Computed values

Task: estimate the hybrid DFT (HSE06) result for Li10Ti2Si3O15 in Cmc21.
Answer: calculated smallest direct gap 5.63 eV

Q: What does hybrid DFT (HSE06) give for triclinic Al₃BS₆ in P1?
A: The calculated smallest direct gap is 4.05 eV and the density ρ is 2.43 g/cc.

Q: What does r2SCAN+rVV10 give for rhombohedral K₂Na₂BeP₂ in R3̄m?
A: The calculated smallest direct gap is 1.77 eV.

Task: estimate the hybrid DFT (HSE06) result for cubic Zn₄TeCl₆ in F4̄3m.
Answer: calculated smallest direct gap 4.58 eV and calculated band gap with SOC 4.40 eV

Task: estimate the hybrid DFT (HSE06) result for tetragonal copper aluminum ditelluride in P4̄m2.
Answer: calculated smallest direct gap 1.64 eV, density ρ 5.20 g/cc and formation energy with respect to competing phases 10 meV/atom
In the lab, CuAlTe2 (chalcopyrite, I-42d) shows a band gap of 2.06 eV (300 K) and a density of 5.47 g/cm³ (298 K).

Task: estimate the hybrid DFT (HSE06) result for trigonal NaBaBiCl₆ in P312.
Answer: calculated smallest direct gap 4.98 eV

Q: What does hybrid DFT (HSE06) give for orthorhombic potassium metasilicate in Cmcm?
A: The calculated smallest direct gap is 5.68 eV.

Task: estimate the hybrid DFT (HSE06) result for scheelite-type sodium yttrium molybdate in I4̄.
Answer: calculated smallest direct gap 4.84 eV, density ρ 4.70 g/cc and formation energy with respect to competing phases 17 meV/atom

Q: What does DFT (r2SCAN) give for rhombohedral KNaMg₂F₆ in R3?
A: The calculated smallest direct gap is 7.72 eV.

Task: estimate the hybrid DFT (HSE06) result for Na2SrZnSb2 in Pmc21.
Answer: calculated smallest direct gap 0.63 eV

Q: What does hybrid DFT (HSE06) give for trigonal SnAsI in P3m1?
A: The calculated smallest direct gap is 1.32 eV.

Task: estimate the hybrid DFT (HSE06) result for triclinic KBiNb₂O₇ in P1.
Answer: calculated smallest direct gap 4.15 eV, calculated band gap with SOC 3.99 eV, density ρ 5.45 g/cc and formation energy with respect to competing phases 10 meV/atom

Task: estimate the hybrid DFT (HSE06) result for Li2PbF4 in I422.
Answer: calculated smallest direct gap 6.04 eV

Q: What does hybrid DFT (HSE06) give for rhombohedral Ba₂PbCeO₆ in R3̄?
A: The calculated smallest direct gap is 3.73 eV.

Task: estimate the hybrid DFT (HSE06) result for monoclinic disodium cyanamide in C2/m.
Answer: calculated smallest direct gap 4.86 eV

Task: estimate the hybrid DFT (HSE06) result for tetragonal PaNS in P4/nmm.
Answer: calculated smallest direct gap 0.61 eV

Task: estimate the hybrid DFT (HSE06) result for tetragonal AcSbO₄ in I4₁/a.
Answer: calculated smallest direct gap 4.42 eV

Q: What does hybrid DFT (HSE06) give for monoclinic LuZrO₃F in P2₁?
A: The calculated smallest direct gap is 5.51 eV.

Task: estimate the r2SCAN+D4 result for trigonal gallium selenide in P3̄m1.
Answer: calculated smallest direct gap 1.28 eV
In experiments on GaSe (ε, P-6m2), the smallest direct gap is 2.03 eV (single crystal, 300 K, from excitonic lineshape fit to absorption edge, E perpendicular to c, optical absorption).

Task: estimate the r2SCAN+rVV10 result for triclinic HgVO₃ in P1̄.
Answer: calculated smallest direct gap 2.31 eV

Task: estimate the DFT (r2SCAN) result for monoclinic K₂Sr₂PbO₅ in C2/m.
Answer: calculated smallest direct gap 1.36 eV

Task: estimate the hybrid DFT (HSE06) result for P5S in Imm2.
Answer: calculated smallest direct gap 2.12 eV

Task: estimate the DFT (r2SCAN) result for hexagonal CsZrO(BO₃) in P6̄2m.
Answer: calculated smallest direct gap 4.28 eV

Task: estimate the r2SCAN+rVV10 result for rhombohedral LiMgCl₃ in R3̄.
Answer: calculated smallest direct gap 6.55 eV

Task: estimate the hybrid DFT (HSE06) result for rhombohedral RbK(BrO₃)₂ in R3m.
Answer: calculated smallest direct gap 5.31 eV

Q: What does hybrid DFT (HSE06) give for gamma-GeSe in P63mc?
A: The calculated smallest direct gap is 1.20 eV.
Experiment gives GeSe (Pnma) a smallest direct gap of 1.15 eV (single crystal, room-temperature absorption).

Q: What does hybrid DFT (HSE06) give for ZnSc₂Se₄ spinel?
A: The calculated smallest direct gap is 1.01 eV.
Measurements on it find a band gap of 1.35 eV (powder, diffuse reflectance).

Task: estimate the hybrid DFT (HSE06) result for monoclinic Sr₄SiI₄ in C2/m.
Answer: calculated smallest direct gap 1.03 eV

Q: What does DFT (r2SCAN) give for trigonal CsAl(SeO₄)₂ in P3̄?
A: The calculated smallest direct gap is 4.68 eV.

Task: estimate the hybrid DFT (HSE06) result for monoclinic lanthanum oxysulfate in C2/c.
Answer: calculated smallest direct gap 6.98 eV
Experiment gives it a band gap of 5.3 eV (monoclinic).

Task: estimate the hybrid DFT (HSE06) result for CdSiO3 in R-3.
Answer: calculated smallest direct gap 4.33 eV, density ρ 6.07 g/cc and formation energy with respect to competing phases 164 meV/atom
Experiment gives CdSiO3 (P21/c) a band gap of 5.1 eV (powder, 10 K, synchrotron UV-VUV luminescence excitation edge). Experiment gives CdSiO3 (monoclinic, P21/c) a density of 5.1 g/cm³ (298 K).

Task: estimate the hybrid DFT (HSE06) result for rhombohedral Dy₄MgO₄Cl₆ in R3̄m (remark: 4f levels left out).
Answer: calculated smallest direct gap 6.33 eV